DFT results

YScInN3 in C2/m, ordering with C2/m symmetry, 71% of pairs unlike by DFT-PBEsol => E_form -1.22 eV per atom
RuCo3PdSi10 in Imm2 by DFT-PBEsol => E_form -0.48 eV per atom
Ta2Ru3Co3 in Pmmm by DFT-PBEsol => average DOS within approximately ±0.2 eV of the Fermi level 1.101 states/eV per atom
LuBiGa2O6 in P-3m1 by DFT-PBE => harmonic average of the effective mass of holes over crystal directions 1.323 m0
14H-SiC in P3m1, +1.6% biaxial strain in the (0001) plane, other dimensions held by DFT-PBEsol => harmonic average of the effective mass of holes over crystal directions 0.502 m0, mean in-plane stress (negative in compression) 9.070 GPa [observed: SiC (6H, P63mc): hole mass 1 m_e (p-type, Hall measurements)]
MgCl2 in P4_2/mnm by DFT-r2SCAN => cell volume per atom 21.9 Å³/atom [observed: MgCl2 (P-3m1): volume 22.68 Å³/atom (diffraction)]
Hf2ZrTaSe8 in P2/m, +1% uniaxial strain along [010] by r2SCAN+D3(BJ) (remark: doubtful) => average DOS within approximately ±0.4 eV of the Fermi level 0.246 states/eV per atom
YScAlN3 in Cm, uniaxial strain ε = +3% along [010] by DFT-r2SCAN => longest Al–X distance (X = first-shell neighbor) 2.242 Å, mean transverse strain ε_trans -0.758 %